Computed values

Calculations on CaIn2Te4 [I-4] with AM05 (remark: without LO-TO splitting) yield a highest-frequency Γ mode without LO–TO splitting of 182 cm-1.

Calculations on Cd2ZnS2Se [I-4m2] (-0.5% biaxial strain in the (001) plane) with PBEsol (remark: without LO-TO splitting) yield a highest-frequency Γ mode without LO–TO splitting of 297 cm-1.

With PET-OMat-S+D3(BJ) (machine-learned potential), we obtain for RbOH [Cmcm] (-2% biaxial strain in the (001) plane) (remark: without LO-TO splitting) a highest-frequency Γ mode without LO–TO splitting of 3736 cm-1.

Calculations on β-mercuric sulfide [F-43m] with PET-OMat-S (machine-learned potential) (remark: without LO-TO splitting) yield a highest-frequency Γ mode without LO–TO splitting of 154 cm-1. When HgS (F-43m) is measured, the highest zone-centre phonon is 177 cm⁻¹ (film, optical spectra).

With PBEsol, we obtain for WO3 [Pm-3m] (-2% biaxial strain in the (110) plane) (remark: without LO-TO splitting) a highest-frequency Γ mode without LO–TO splitting of 686 cm-1.

Calculations on Al2PN [P-4m2] with LDA (remark: without LO-TO splitting) yield a highest-frequency Γ mode without LO–TO splitting of 546 cm-1.

With PBEsol, we obtain for wurtzite aluminium nitride [P63mc] (remark: without LO-TO splitting) a highest-frequency Γ mode without LO–TO splitting of 715 cm-1. In experiments on AlN (F-43m), the highest zone-centre phonon is 646 cm⁻¹ (film, infrared spectroscopic ellipsometry).

Calculations on alpha-molybdenum(IV) telluride with LDA (remark: without LO-TO splitting) yield a highest-frequency Γ mode without LO–TO splitting of 293 cm-1. In the lab, it shows a highest zone-centre phonon of 290 cm⁻¹ (micro-Raman).

With PBEsol, we obtain for half-Heusler TiPtSn [F-43m] (+3% biaxial strain in the (001) plane) (remark: without LO-TO splitting) a highest-frequency Γ mode without LO–TO splitting of 229 cm-1.

With PBE, we obtain for γ-trisilicon tetranitride [Fd-3m] (remark: without LO-TO splitting) a highest-frequency Γ mode without LO–TO splitting of 937 cm-1. In experiments on Si3N4 (P63/m), the highest zone-centre phonon is 1047 cm⁻¹ (Raman).

With LDA, we obtain for CaCdSi2O6 [C2/c] (remark: without LO-TO splitting) a highest-frequency Γ mode without LO–TO splitting of 1057 cm-1.

With CHGNet 0.3.0 (machine-learned potential), we obtain for L12 Fe3Pt [Pm-3m] (+2% biaxial strain in the (001) plane) (remark: without LO-TO splitting) a highest-frequency Γ mode without LO–TO splitting of 115 cm-1.